First-principles data

DFT (r2SCAN) gives BaFCl (P4/nmm) a cell volume per atom of 23.4 Å3/atom. Measurements on BaFCl (P4/nmm) find a volume of 23.25 Å³/atom (diffraction).